Simulation summary

orthorhombic Nb₄CN₃ (Pmm2)
functional: PBEsol
θD from the mean sound velocity: 740.7 K

cubic Mg₃CaTe₄ (P4̄3m)
functional: PET-OMat-S (machine-learned potential)
aggregate shear-wave velocity VS: 1.486 km s⁻¹
θD from the mean sound velocity: 150.0 K

monoclinic NbTaAsN (Pc)
functional: PET-OMAD-S (machine-learned potential)
minimum optical phonon frequency ω_min at the Γ point (imaginary modes negative): 117.5 1/cm

gamma-Sr₂GeSe₄, (001) biaxial strain, ε = -1.5%
functional: PBEsol
energy difference ΔE with respect to the unstrained lattice: 1.955 meV atom⁻¹
avg. in-plane stress (+ = tension): -0.754 GPa

tetragonal InYOSe₂ (P4/nmm)
functional: MS1
electron effective mass: 0.21 mₑ

orthorhombic CoCsS₂ (Immm), under uniaxial strain of -3.6% in the [001] direction
functional: HSE06
volume per atom: 29.9 Å³ per atom

triclinic WMo₃O₁₂ (P1), (001) biaxial strain, ε = -3%
functional: r2SCAN
remark: without LO-TO splitting
highest-frequency Γ mode without LO–TO splitting: 1039 1/cm

hexagonal ScCsS₂ (P6₃/mmc)
functional: HISS
computed energy gap: 3.13 eV

orthorhombic GaScO₃ (Pcca)
functional: r2SCAN
E_f: -2.89 eV/atom

ZnHg4S4Te (I-4)
functional: HSE06
remark: without LO-TO splitting
highest-frequency Γ mode without LO–TO splitting: 285 1/cm

CaMgYZn (P4mm)
functional: PBEsol
elastic tensor component C33: 44.61 GPa
elastic tensor component C44: 36.49 GPa
intraband plasma frequency ωp (isotropic average): 3.357 eV
Drude ħω_p (ab-plane component): 3.411 eV
c-axis Drude plasma frequency: 3.248 eV
orientationally averaged ρλ figure of merit: 17.13 10⁻¹⁶ Ω m²

Fe4Pd6ZnAg (I4/mmm)
functional: LDA (VWN)
average DOS within approximately ±0.4 eV of the Fermi level: 0.741 states/eV per atom
spin polarisation of the electronic states near the Fermi level: -53.25 %
max. atomic spin moment ms: 2.988 μ_B

orthorhombic Ti₂Hf₃Sc (Amm2)
functional: PBEsol
isotropic aggregate VP: 4.353 km s⁻¹
aggregate shear-wave velocity VS: 2.438 km s⁻¹
θD from the mean sound velocity: 297.0 K

cubic Mg₂SiSe₄ (Fd3̄m)
functional: r2SCAN+D3(BJ)
remark: doubtful
ε∞ (isotropic average): 7.011
mean long-wavelength refractive index: 2.648

orthorhombic CuAg₂Ca₃ (Cmmm)
functional: PBEsol
incompressibility: 43 GPa

B2 VRu (Pm-3m), +2% biaxial strain in the (110) plane
functional: rev-vdW-DF2
volume per atom: 13.6 Å³ per atom
experiment: unstrained VRu (Pm-3m): volume 13.50 Å³/atom (diffraction)

orthorhombic SnInNi (Ima2)
functional: r2SCAN
remark: doubtful
average DOS within approximately ±0.2 eV of the Fermi level: 0.477 states/eV per atom

cubic BaSiCl₆ (Fm3̄m)
functional: PET-MAD-S 1.6+D3(BJ) (machine-learned potential)
incompressibility: 27 GPa

RuPdSi (F-43m)
functional: PET-OMAD-S (machine-learned potential)
Hill-averaged shear modulus GH: 64.28 GPa
polycrystalline Young's modulus (Hill): 175.3 GPa
elastic tensor component C11: 372.2 GPa
elastic tensor component C12: 135.6 GPa
elastic tensor component C44: 41.67 GPa
Poisson's ratio (Voigt–Reuss–Hill average): 0.364

cubic WSnCu₆S₈ (F4̄3m)
functional: PBEsol
incompressibility: 67 GPa

cubic HgMg₃S₄ (P4̄3m), (110) biaxial strain, ε = +3%
functional: PBEsol+D4
energy difference ΔE with respect to the unstrained lattice: 11.64 meV atom⁻¹
avg. in-plane stress (+ = tension): 2.760 GPa

hexagonal SnTi₂ (P6₃/mmc)
functional: LDA
volume per atom: 17.1 Å³ per atom
experiment: volume 17.81 Å³/atom (diffraction)

cubic Zn₇MgSi₄ (P4̄3m)
functional: BEEF-vdW
incompressibility: 65 GPa

tetragonal SnCaTe₂ (P4/mmm)
functional: MS-PBEl
remark: doubtful: the gap is so narrow that the bands may be inverted
electron effective mass: 0.08 mₑ

tetragonal Zr₃MgN₄ (I4/mmm)
functional: HSE06
computed energy gap: 0.00 eV

monoclinic Nb₂Ca₂O₇ (C2/m)
functional: LDA
electron effective mass: 2.51 mₑ

tetragonal AgY₄La (P4/mmm)
functional: SevenNet-0 (machine-learned potential)
E_f: -0.13 eV/atom

SrCaRhGa (R3m)
functional: optB86b-vdW
remark: doubtful: it includes the strain energy of another functional's geometry
E_f: -0.47 eV/atom

orthorhombic BiAsO₄ (Pbcn)
functional: GAM
ε∞ (isotropic average): 4.951
mean long-wavelength refractive index: 2.225
experiment: BiAsO4 (tetrarooseveltite, scheelite type, I41/a): refractive index 2.2 (at 589 nm, mean index)

tetragonal Sn₄GeS₅ (I4)
functional: LDA
remark: doubtful: it includes the strain energy of another functional's geometry
E_f: -0.47 eV/atom

β-Ti3Au (Pm-3n)
functional: r2SCAN
electron-phonon resistivity at 300 K: 43.4 μΩ cm

trigonal ZnYMgGe₂ (P3m1)
functional: PBEsol
E_f: -0.43 eV/atom